DFT results

formula & symmetry & system & method & remark & result & lab value \\
\hline
Y$_3$Ga$_5$O$_{12}$ garnet & - & on the r2SCAN structure & r²SCAN with independent particles and HSE06's gap, at 589 nm & - & refr. index 1.92; optical anisotropy Δn 0.000 & refractive index = 1.93 (single crystal, at 633 nm) \\
TlPbI$_3$ (thallium lead iodide) & Cmcm & - & DFT-r2SCAN & - & enthalpy of formation -0.77 eV/atom & - \\
zincblende BN & - & - & DFT-PBE & - & incompressibility 372 GPa & bulk modulus = 400 GPa (zinc blende, 300 K) \\
Nd4InSbS9 & P43212 & on the r2SCAN structure & B3LYP & 4f levels left out & theoretical direct band gap 3.54 eV & - \\
B2 TiNi & Pm$\bar{3}$m & - & r²SCAN0 & - & orientation-averaged shear modulus G 100 GPa; Young's modulus (isotropic average) 247 GPa; isotropic transverse contraction ratio 0.233; C$_{11}$ 245 GPa; C$_{12}$ 109 GPa; C$_{13}$ 109 GPa & Young's modulus = 83 GPa (austenite, approximate), Poisson's ratio = 0.33 (austenite, typical value for wire), C11 = 180 GPa (B2), C12 = 150 GPa (B2); TiNi (phase not stated): shear modulus = 27 GPa (parent (austenite) phase) \\
NZP-type RbTi$_2$(PO$_4$)$_3$ & - & - & HSE06+D3, Reuss's bound, as under hydrostatic pressure & - & incompressibility 130 GPa & bulk modulus = 104 GPa (R-3c, single crystal, high-pressure single-crystal XRD) \\
VCl$_3$ (vanadium chloride) & R$\bar{3}$ & - & optB86b-vdW & - & magnetic moment 0.50 μ_B/atom & - \\
orthorhombic PdSe2 & Pbca & - & rVV10 & - & enthalpy of formation -0.24 eV/atom & - \\
cubic V$_3$Si & - & - & PBE+D3 & - & magnetic moment 0.00 μ_B/atom & - \\
Heusler Cu$_2$NiSn & - & - & revPBE & - & lattice parameter along the a axis 6.125 angstrom & a = 5.964 Å (diffraction) \\
PbSiO$_3$ & P2/c & - & DFT-PBEsol & - & enthalpy of formation -2.21 eV/atom & formation enthalpy = -273.5 kcal/mol (alamosite) \\
A-type Ce$_2$O$_3$ & - & - & r²SCAN+D3 & - & enthalpy of formation -3.64 eV/atom & formation enthalpy = -1822.6 kJ/mol (298 K) \\
Pb$_2$(VO)$_3$(SeO$_3$)$_5$ & Pnma & - & r²SCANh & - & theoretical direct band gap 3.19 eV & - \\
Bi$_2$Hg$_3$S$_2$Cl$_8$ & C2/m & on the r2SCAN+rVV10 structure & mBJ & - & theoretical bandgap 3.87 eV & band gap = 3.26 eV (optical measurement) \\
tetragonal TlInTe2 & I4/mcm & - & vdW-DF-cx & - & enthalpy of formation -0.34 eV/atom & - \\
ilmenite-type NiTiO$_3$ & - & - & DFT-r2SCAN & - & cohesive energy 6.05 eV/atom & - \\
RbBO$_2$ & R$\bar{3}$c & - & DFT-HSE06 & - & theoretical bandgap 5.57 eV & - \\
SmRh2 & Fd-3m & - & vdW-DF2 & 4f moments left out & magnetic moment 0.00 μ_B/atom & saturation moment per atom = 0.177 μB (cubic Laves) \\
rocksalt SnTe & Fm$\bar{3}$m & - & optB86b-vdW & - & C$_{33}$ 128 GPa; C$_{44}$ 16.2 GPa; C$_{66}$ 16.2 GPa & C44 = 9.7 GPa (single crystal) \\
CsCl-type LuPd & - & - & optB86b-vdW & - & enthalpy of formation -0.93 eV/atom & - \\
Pd(IO3)2 & Pbca & - & HSEsol & - & theoretical direct band gap 3.02 eV & - \\
pyrochlore Y2Ti2O7 & Fd-3m & - & optB86b-vdW & without LO-TO splitting & ω$_{max}$(Γ) 767 cm⁻¹ & - \\
CoPt3 & Pm-3m & - & revPBE+D3 & - & C$_{33}$ 374 GPa; C$_{44}$ 141 GPa; C$_{66}$ 141 GPa & C44 = 102 GPa (L12 ordered (Cu3Au type), single crystal, 300 K, inelastic neutron scattering) \\
manganosite (MnO) & - & - & PBE0 & in its own antiferromagnetic order & magnetic moment 0.00 μ_B/atom & - \\